crystal, symmetry, case, theory, remark, result, experiment
hafnium zirconate, Pc, -, PET-OMat-S+D3(BJ) (machine-learned potential), -, volume per atom 12 Å³ per atom, -
PtMo3Te8, Pmm2, -, optB86b-vdW, doubtful: it includes the strain energy of another functional's geometry, formation energy from the elements -0.1 eV/atom, -
SrTaNO2, C2/m, -, DFT-PBEsol, -, minimum pair distance r_min around Ta sites 1.929 Å, -
GaAl2P3, Cmc2_1, "Cmc21 ordering, 44% unlike pairs", PBE+D3, doubtful: it includes the strain energy of another functional's geometry, energy per atom referenced to the Cm atomic arrangement 0.157 meV per atom, -
Fe7Co, P-6m2, -, MACE-MPA-0 (machine-learned potential), -, volume per atom 11 Å³ per atom, -
wurtzite boron monophosphide, P6_3mc, -, PET-OMat-S (machine-learned potential), -, energy relative to zinc blende 13.23 meV per atom, -
C40 chromium disilicide, -, uniaxial strain ε = +3% along [0001], DFT-PBEsol, -, cell parameter a 4.340 Å; unit cell dimension c 6.505 Å; mass density 5.079 g/cm^3; mean nearest-neighbor separation 2.500 Å; shortest Cr nearest-neighbour distance 2.504 Å; maximum distance from Cr to its first-shell neighbors 2.509 Å, "unstrained CrSi2 (P6222): density 4.94 g/cm³; unstrained CrSi2 (hexagonal CrSi2 type, P6222): a = 4.428, c = 6.369 Å (300 K)"
NbWS4, -, 2D form, rev-vdW-DF2, -, work function φ 6.1 eV, -
CaMgSeTe, R3m, -, DFT-PBE, -, mass density 4.237 g/cm^3; mean nearest-neighbor separation 2.914 Å; cell parameter a 4.215 Å; unit cell dimension c 20.70 Å; mean bond length between the Ca site and its 6 nearest neighbours 3.067 Å, -
2H-tungsten(IV) selenide, -, +2.4% (0001) biaxial strain, PBE+D3(BJ), -, volume per atom 21 Å³ per atom, unstrained WSe2 (P63/mmc): volume 20.15 Å³/atom (diffraction)
NbTi3Si4, Pmmm, -, DFT (LDA), -, cell parameter a 3.524 Å; unit cell dimension b 4.262 Å; unit cell dimension c 7.540 Å; mass density 5.115 g/cm^3; mean nearest-neighbor separation 2.571 Å, -
WSTe, R3m, -, optB88-vdW, -, wavenumber of the lowest-lying optical phonon at the Brillouin zone centre (negative if imaginary) 147.8 cm⁻¹, -
4H-Ag, P63/mmc, -, DFT-PBE, -, volume per atom 18 Å³ per atom, volume 18.04 Å³/atom (diffraction)
Ni2MnFe, P4/mmm, -, PW91, -, net magnetic moment μ 1.9 μB/atom, -
ZnTlScO4, R3m, -, DFT-r2SCAN, -, volume per atom 13 Å³ per atom, -
MoVS4, P-6m2, +1% (0001) biaxial strain, rev-vdW-DF2, -, mean density of states in a window of roughly ±0.2 eV centred on EF 0.323 states/eV per atom; spin polarization near the Fermi level -40.94 %; maximum local spin moment 0.705 μB, -